| Compound | Symmetry | Case | measured | Theory | Remark | Result |
|---|---|---|---|---|---|---|
| Co2 Ni2 Si7 W1 | R3m | biaxially strained by -1% in the (0001) plane | - | GFN1-xTB (tight binding) | doubtful: it relaxed to a cell whose proportions differ from the given one's by over 8% | energy relative to the unstrained structure 1.649 meV per atom; mean biaxial stress (tension positive) -1.809 GPa |
| Bi2 Ni3 Sn2 | Cm | biaxially strained by -3% in the (010) plane | - | DFT-PBEsol | - | longest Bi bond length in the first coordination shell 2.745 angstrom; relative change in the (010) interplanar spacing 2.986 % |
| Bi4 Hg1 Sn1 Te8 | - | two-dimensional structure | - | DFT-PBEsol | doubtful: the gap is so narrow that the bands may be inverted | electron effective mass 0.10 m_0 |
| Ge1 O6 Si2 | C2 | uniaxial [001] strain of -1.2% | - | DFT (LDA) | - | electron effective mass 0.59 m_0 |
| Sc2 Si2 Sr1 | P4mm | - | - | DFT-PBE | - | average volume per atom 31.8 Å3/atom |
| Br1 F6 K2 Te1 | Fm-3m | - | - | DFT-r2SCAN | - | average volume per atom 23.6 Å3/atom |
| Ga4NPAs2 | Aem2 | - | - | DFT-PBEsol | - | average volume per atom 18.6 Å3/atom |
| ScSb3Se2Te4 | Pm | - | - | DFT-PBE | doubtful | electron effective mass 0.26 m_0 |
| In2GaAl3N6 | P3m1 | at 10 GPa | - | DFT-r2SCAN | - | static relative permittivity 9.3 |
| SnSi4Ge5 | Cm | - | - | SevenNet-0 (machine-learned potential) | - | isotropic shear modulus μ (Hill approximation) 24.09 GPa; E<sub>Hill</sub> 64.28 GPa; ν<sub>VRH</sub> 0.334; empirically estimated Vickers hardness 3.637 GPa; polycrystalline longitudinal sound velocity 4.760 km s⁻¹; isotropic aggregate V<sub>S</sub> 2.375 km s⁻¹ |
| Fe1 Ni3 | R-3m | biaxially strained by +1% in the (0001) plane | - | DFT-PBEsol | - | relative change in the (0001) interplanar spacing -0.539 % |
| Co1 Fe2 Ni1 | P4/mmm | - | - | PET-OMat-S (machine-learned potential) | without LO-TO splitting | highest phonon wavenumber at q = 0 (without LO–TO splitting) 257 cm-1 |
| β-Si<sub>3</sub>N<sub>4</sub> | - | biaxially strained by +0.5% in the (0001) plane | - | DFT-PBEsol | - | hole effective mass m<sub>h</sub>* harmonically averaged over directions 1.030 m_0; energy relative to the unstrained structure 0.835 meV per atom; mean biaxial stress (tension positive) 2.734 GPa |
| Bi1 Sb1 Se1 Te2 | - | two-dimensional structure, uniaxial strain ε<sub>yy</sub> = +3.2%, y in-plane and ⊥ shortest lattice vector | - | HSE06@PBE | doubtful | VBM depth below vacuum 5.56 eV |
| Na1 O6 Sc1 Sn2 | C2/m | - | - | MACE-MPA-0 (machine-learned potential) | - | incompressibility 58 GPa |
| InGa4AlAs6 | P3m1 | -0.5% uniaxial strain along [0001] | - | PET-OMat-S (machine-learned potential) | - | average volume per atom 24.6 Å3/atom |
| C1 Ge1 Si2 | P-4m2 | uniaxial [110] strain of +1% | - | DFT-r2SCAN | - | average volume per atom 15.2 Å3/atom |
| Co2 Ge1 Hf1 Si4 | Pm | - | - | SevenNet-0 (machine-learned potential) | - | incompressibility 123 GPa |
| Cs1 Mn2 P2 | I4/mmm | biaxially strained by -2.25% in the (110) plane | Cs1 Mn2 P2 (I4/mmm): ordered moment = 2.94 μB (for Mn, at 3.5 K, by neutron diffraction, on a powder) | DFT-PBEsol | - | D(E) averaged from about 0.2 eV below to about 0.2 eV above E<sub>F</sub> 0.664 states/eV per atom; spin polarisation in the vicinity of the Fermi level -67.48 %; highest spin moment of any atom 1.797 Bohr magnetons |
| L12 MnZn<sub>3</sub> | Pm-3m | - | a = 3.86 Å (diffraction) | DFT-PBE | not the ground state | mass density 7.466 g/cm³; ⟨d<sub>NN</sub>⟩ 2.703 angstrom; a 3.822 angstrom; Zn-site bond length averaged over the 12 nearest neighbours 2.703 angstrom |
| La2 Li2 O10 Si3 | I4/mmm | - | - | DFT-PBEsol | - | E<sub>f</sub> -2.83 eV per atom |
| Mo1 W2 | Fmmm | - | - | EAM (force field) | - | lowest q = 0 optical phonon frequency ν<sub>opt</sub> (minus sign if imaginary) 115.8 cm-1 |
| HfTiNb2N4 | Pmm2 | - | - | DFT-PBEsol | - | average volume per atom 10.4 Å3/atom |
| Mo1 N1 | P6<sub>3</sub>/mmc | - | Mo1 N1 (phase not stated): formation enthalpy = -70 kJ/mol | DFT-r2SCAN | doubtful: it includes the strain energy of another functional's geometry | E<sub>f</sub> -0.50 eV per atom |
| As10 Cu4 Sn1 | R3m | - | - | rev-vdW-DF2 | - | theoretical band gap 0.00 eV |
| Hf2Cr3N5 | I4/mmm | - | - | DFT-PBEsol | not the ground state | E<sub>f</sub> -1.00 eV per atom |
| Ge1 I2 La1 Y1 | R3m | - | - | PET-OMAD-S+D3(BJ) (machine-learned potential) | - | average volume per atom 31.4 Å3/atom |
| Pb3 Se2 Te1 | C2/c | - | - | GFN1-xTB (tight binding) | - | average volume per atom 27.2 Å3/atom |
| B2 TaW | - | - | - | DFT-PBE | - | D(E) averaged from about 0.4 eV below to about 0.4 eV above E<sub>F</sub> 0.718 states/eV per atom; relative energy E<sub>rel</sub> (reference: Cmmm ordering) -34.65 meV per atom |
| O6 Si2 Zr1 | Immm | - | - | DFT-HSE06 | - | theoretical minimum direct band gap 3.673 eV |
| Pt1 S2 | Pa-3 | - | Pt1 S2 (P-3m1): volume = 18.26 Å³/atom (diffraction) | GFN1-xTB (tight binding) | - | average volume per atom 17.8 Å3/atom |
| paraguanajuatite (Bi<sub>2</sub>Se<sub>3</sub>) | - | under 1.5 GPa pressure | Bi2Se3 (R-3m) at ambient pressure: volume = 28.38 Å³/atom (diffraction) | PBE+D3(BJ) | - | average volume per atom 27.2 Å3/atom |